Calculated properties

PET-OMAD-S (machine-learned potential) predicts that rhombohedral ordered Sn0.2Si0.8C [R3m] has an enthalpy of formation of 0.05 eV/atom. rev-vdW-DF2 gives tetragonal CdSnO2 [P4/nmm] an enthalpy of formation of -1.03 eV/atom. DFT-PBEsol gives monoclinic BiK2SbS4 [C2/m] an enthalpy of formation of -0.77 eV/atom. WC gives ZnGa2 [Fm-3m] an enthalpy of formation of 0.02 eV/atom. SevenNet-0 (machine-learned potential) predicts that orthorhombic YTaO4 (yttrium tantalate) [Pmn21] has an enthalpy of formation of -3.16 eV/atom. Measurements on YTaO4 (M' monoclinic, P2/c) find a formation enthalpy of -2067 kJ/mol (powder, 298 K, oxide melt solution calorimetry with literature oxide enthalpies). SCAN predicts that rhombohedral Al2MgS2Se2 [R-3m] (remark: doubtful: it includes the strain energy of another functional's geometry) has an enthalpy of formation of -1.28 eV/atom. PBE+D3(BJ) gives rhombohedral Bi3SbSe6 [R-3m] an enthalpy of formation of -0.37 eV/atom. DFT-PBEsol gives monoclinic VNbTi2O8 [Cm] an enthalpy of formation of -2.84 eV/atom. PBE+D3(BJ) predicts that W2Mo2Se3Te5 [Pm] has an enthalpy of formation of -0.28 eV/atom. MACE-MPA-0 (machine-learned potential) gives HfNbSn2O8 [P-4m2] an enthalpy of formation of -2.39 eV/atom. PET-MAD-S 1.6 (machine-learned potential) predicts that monoclinic Al3YN4 [Pm] has an enthalpy of formation of -1.52 eV/atom. DFT-PBEsol predicts that tetragonal WSnO5 [I4mm] (remark: doubtful: it includes the strain energy of another functional's geometry) has an enthalpy of formation of -1.74 eV/atom.